DFT results

PBEsol predicts that the Zr-Rh-Ga compound Zr3Rh2Ga4 [P-6] (under 8 GPa) has a volume of 16.0 Å³ per atom.
MACE-MPA-0 (machine-learned potential) gives the Hf-Fe-Ga compound Hf3Fe4Ga [R-3m] a lowest optical phonon at the zone centre (negative if imaginary) of 99.53 cm⁻¹.
Stillinger-Weber (force field) predicts that ordered Zn0.75Hg0.25Se [Cm] has a volume of 24.0 Å³ per atom.
GFN1-xTB (tight binding) gives TaPt7 [C2/m] a lowest optical phonon at the zone centre (negative if imaginary) of 45.90 cm⁻¹.
LDA predicts that C7H7IN2O [P-1] (remark: doubtful: it includes the strain energy of another functional's geometry) has a formation energy of -0.29 eV per atom.
PBEsol predicts that a 2D sheet of GeBiGaTe4 has a formation energy of -0.12 eV per atom.
r²SCAN gives the Co-Al compound Co2Al3 [P-3m1] (+2% biaxial strain in (11-20), no Poisson relaxation) a density of states within about 0.2 eV of the Fermi level of 0.796 states/eV per atom, an energy relative to the unstrained cell of 11.54 meV/atom and a mean in-plane stress, positive in tension of 6.673 GPa.
rev-vdW-DF2 predicts that the Au-In-Ga compound Au2InGa2 [P63/mmc] (+2% axial strain in the [0001] direction) has a volume of 20.9 Å³ per atom.
HSE06 predicts that chalcopyrite AgAlTe2 ((100) biaxial strain, ε = +3%) has a calculated smallest direct gap of 1.954 eV, a hole mass (harmonic mean over directions) of 0.304 m_e, an energy relative to the unstrained cell of 8.747 meV/atom and a mean in-plane stress, positive in tension of 1.498 GPa. Experiment gives unstrained AgAlTe2 (I-42d) a band gap of 2.3 eV.
r²SCAN predicts that Sr2Al2O5 [P4/mmm] has a median energy of the optical transitions of 11.02 eV.
rVV10+U gives ordered Zn0.5Hg0.5S0.5Se0.5 [P3m1] ((10-10) biaxial strain, ε = -3%) an energy relative to the unstrained cell of 12.04 meV/atom and a mean in-plane stress, positive in tension of -2.527 GPa.
MACE-MPA-0 (machine-learned potential) gives Sc4Sb2BiP [P-3m1] a bulk modulus of 69 GPa.
r²SCAN predicts that the scandium iron zinc germanide Sc2FeZn4Ge2 [I4/mmm] (in the Sc2FeAl4Ge2 lattice) has a density of states within about 0.2 eV of the Fermi level of 0.398 states/eV per atom, a spin polarisation near the Fermi level of -18.40 %, a shear modulus (Hill average) of 47.75 GPa, a Young's modulus (Hill average) of 122.0 GPa, an elastic constant C11 of 156.8 GPa and an elastic constant C12 of 30.72 GPa.
r²SCAN gives α-WB [I41/amd] (+1.5% axial strain in the [100] direction) a density of states within about 0.2 eV of the Fermi level of 0.281 states/eV per atom, an energy relative to the unstrained cell of 3.040 meV/atom and a uniaxial stress, positive in tension of 6.481 GPa.
r²SCAN+rVV10 gives the sodium chromium hafnium telluride NaCrHfTe4 [Cm] (ferromagnetic (010) planes stacked antiferromagnetically) (remark: doubtful: it includes the strain energy of another functional's geometry) an energy relative to the ferromagnetic start of -0.48 meV per Cr atom.
optB86b-vdW predicts that MnSn6 [Cmcm] has a density of states within about 0.4 eV of the Fermi level of 0.642 states/eV per atom, a spin polarisation near the Fermi level of -15.32 % and a largest spin moment on one atom of 3.370 μB.
HSE06 predicts that the Hf-Al compound Hf5Al4 [P63/mcm] has a density of states within about 0.4 eV of the Fermi level of 0.601 states/eV per atom.
r²SCAN+D3(BJ) gives C3H5Cl5NNb [Pna21] a volume of 17.2 Å³ per atom. In the lab, C3H5Cl5NNb (Pna21) shows a volume of 18.20 Å³/atom (293 K, diffraction).
r²SCAN+SOC predicts that the titanium oxide Ti2O [P42/mnm] has a volume of 12.2 Å³ per atom.
MN15 predicts that the silver bismuth sulfide AgBiS2 [R3m] (remark: doubtful: it relaxed to a cell whose proportions differ from the given one's by over 8%) has a calculated band gap of 3.63 eV. Measurements on AgBiS2 (phase not stated) find an optical gap of 0.9 eV (reflectivity).
HSE06 gives the strontium molybdenum oxide Sr2MoO5 [C2] a calculated smallest direct gap of 4.491 eV.
HSE06 gives NbIr3Ga2 [P4/mmm] (at 5 GPa) (remark: doubtful) a shear modulus (Hill average) of 130.4 GPa, a Young's modulus (Hill average) of 340.5 GPa, an elastic constant C11 of 474.2 GPa, an elastic constant C12 of 192.0 GPa, a Poisson's ratio (Hill average) of 0.306 and a longitudinal speed of sound in a polycrystal of 5.420 km/s.
PBEsol gives the chromium iridium germanide CrIr2Ge [Fm-3m] a formation energy of -0.01 eV per atom.
r²SCAN+rVV10 predicts that Cl [Pbca] (under 8 GPa) has a hole mass (harmonic mean over directions) of 1.362 m_e.
r²SCAN predicts that Ti3Ga4 [Immm] (on the lattice of Zr3Ga4) has a mean distance to the nearest neighbour of 2.595 Å and a mean distance from the Ti site to its first shell of neighbours of 2.933 Å.
HSE06 gives the Nb-Al compound NbAl6 [C2/m] a density of states within about 0.2 eV of the Fermi level of 0.319 states/eV per atom.
PBEsol predicts that the Fe-Pt-Ga compound FePt2Ga [I4/mmm] (-1% axial strain in the [001] direction) has an orbital moment of the most magnetic element of 0.016 μB, an energy relative to the unstrained cell of 0.813 meV/atom and a uniaxial stress, positive in tension of -1.735 GPa.
MS-B86bl predicts that the Hf-Fe-Rh compound Hf3FeRh2 [P4/mmm] (+2.4% biaxial strain in (001), no Poisson relaxation) has a density of states within about 0.2 eV of the Fermi level of 0.709 states/eV per atom, a spin polarisation near the Fermi level of 22.24 % and a largest spin moment on one atom of 1.424 μB.
PBEsol predicts that the Ir-Co compound IrCo8 [I4/mmm] has a lattice constant a of 7.452 Å, a lattice constant c of 3.510 Å, a density of 11.31 g/cm³, a mean distance to the nearest neighbour of 2.427 Å, a shortest distance from Co to its first shell of neighbours of 2.413 Å and a longest distance from Co to its first shell of neighbours of 2.550 Å.
HSE06 gives ordered Al0.5Ga0.5TaO4 [Cm] a calculated smallest direct gap of 6.101 eV.
r²SCAN+rVV10 gives the manganese telluride MnTe2 [P63mc] a calculated band gap of 0.00 eV.
mTASK gives Sn2SeTe [Pmn21] (on the lattice of Ge2SeTe) a density of states within about 0.2 eV of the Fermi level of 0.020 states/eV per atom.